r²SCAN+D3 predicts that Th3P4-type La3Te4 has an average volume per atom of 32.1 Å³ per atom. Experiment gives it a volume of 31.88 Å³/atom (diffraction).

optB86b-vdW gives SbTeI (antimony telluride iodide) (C2/m) an average volume per atom of 35.3 Å³ per atom. Measurements on it find a volume of 34.63 Å³/atom (diffraction).